r²SCAN+rVV10 gives tetragonal KNaSe in #129 a static permittivity of 7.6.
r2SCAN meta-GGA predicts that κ-gallia in #33 has a volume of 10.2 Å³/atom. When Ga2O3 (C2/m) is measured, the volume is 10.44 Å³/atom (273 K, diffraction).
r²SCAN+rVV10 gives monoclinic LiLa2O2(PO4) in #5 a density of 5.14 g/cm³, an energy above competing phases of 42 meV/atom and a cohesive energy of 6.32 eV/atom.
Boltzmann equation in PET-OMAD (on a structure that the potential relaxed and DFT didn't) gives orthorhombic ScSiAsS2 in #31 (temperature: 300) a mean lattice thermal conductivity at 300 K by the Boltzmann equation in a learned potential of 8.30 W/(m K), a lattice thermal conductivity in its best direction at 300 K by the Boltzmann equation in a learned potential of 13.10 W/(m K), a lattice thermal conductivity in its worst direction at 300 K by the Boltzmann equation in a learned potential of 3.90 W/(m K), a ratio of the best direction's lattice thermal conductivity to the worst's at 300 K by the Boltzmann equation in a learned potential of 3.37, a mean lattice thermal conductivity with one isotope of each element at 300 K by the Boltzmann equation in a learned potential of 8.40 W/(m K) and a mean width of the phonons, as a share of their frequency, at 300 K by the Boltzmann equation in a learned potential of 1.1 %.
r2SCAN meta-GGA gives monoclinic CsSbO2 in #15 a highest vibration at Γ, without the longitudinal shift of 626 cm⁻¹, a strongest Raman line between 120 and 400 cm⁻¹ of 223 cm⁻¹, a scattering efficiency of the strongest Raman line between 120 and 400 cm⁻¹ of 82.7 10⁻⁹ per cm and steradian, a scattering efficiency of all the Raman lines between 120 and 400 cm⁻¹, longitudinal ones aside of 155.9 10⁻⁹ per cm and steradian and a share of the strongest Raman line between 120 and 400 cm⁻¹ in the spectrum's area of 22 %.
r²SCAN+rVV10 gives alpha-mercuric chromate an energy of formation of -1.35 eV/atom.
r2SCAN meta-GGA gives orthorhombic RbLiPdAs2 in #63 a computed band gap of 0.74 eV.
r2SCAN meta-GGA predicts that cubic NaCaPtH6 in #216 has an energy of formation of -0.48 eV/atom.
HSE06, on the structure from r²SCAN, of the electrons alone, at long wavelengths gives rhombohedral beta-copper thiocyanate a birefringence in HSE06 of 0.463 and a refractive index in HSE06 of 2.005.
r²SCAN+D3 gives Mg(NH2)2 in Ibam an energy of formation of -0.57 eV/atom.
r2SCAN meta-GGA gives tetragonal KNa2CuO2 in #107 an energy of formation of -1.23 eV/atom.
G0W0 from r²SCAN (with r²SCAN's spin-orbit coupling added) gives orthorhombic Pb3O2(OH)Cl in #26 a computed least direct gap by G0W0 with spin-orbit coupling of 3.42 eV and a computed excess of the least direct gap over the band gap by G0W0 with spin-orbit coupling of 0.00 eV.